Simulation summary

rhombohedral SbInSe3 (space group No. 161) by HSE06 => calculated E_g (direct) 1.501 eV, hole eff. mass (directional harmonic avg.) 0.725 m_0; vs experimental value: SbInSe3 (Pnma): band gap = 0.92 eV (optical measurement)
Si5Sn (space group P3m1) by PBEsol => bulk modulus K 79 GPa